Q: What does GGA-PBEsol give for the Mg-Cd compound MgCd (space group Pmma)?
A: The mean atomic volume is 20.5 Å³ per atom.
In experiments on MgCd (Pmma), the volume is 21.31 Å³/atom (diffraction).

Task: estimate the r²SCAN result for Ti4Pt3NiGe4 (titanium platinum nickel germanide) (space group R3m).
Answer: mean atomic volume 16.9 Å³ per atom

Task: estimate the GGA-PBEsol result for TaGa3 (space group I4/mmm) (+1% biaxial strain in the (001) plane).
Answer: mean atomic volume 15.8 Å³ per atom
As measured, unstrained TaGa3 (I4/mmm) has a volume of 16.05 Å³/atom (diffraction).

Task: estimate the GGA-PBEsol result for ScIrSi3 (space group I4mm).
Answer: mean atomic volume 16.1 Å³ per atom

Q: What does GGA-PBE give for HfMoN2 (hafnium molybdenum nitride) (space group P-6m2)?
A: The mean atomic volume is 10.9 Å³ per atom.

Q: What does rev-vdW-DF2 give for TaMoS4 (space group P-6m2)?
A: The mean atomic volume is 18.6 Å³ per atom.

Task: estimate the GGA-PBEsol result for MgCo2O4 (magnesium cobaltite) (space group Fd-3m).
Answer: mean atomic volume 9.5 Å³ per atom

Q: What does GFN1-xTB (tight binding) give for Si7C3Ge4 (space group Imm2) (at 10 GPa)?
A: The mean atomic volume is 15.9 Å³ per atom.